First-principles data

Experiment gives Zn2SiO4 (R-3) a volume of 12.42 Å³/atom (diffraction). At the PBEsol+U+SOC level, Zn<sub>2</sub>SiO<sub>4</sub> in Fd-3m, cubic shows a volume of 10 Å³ per atom.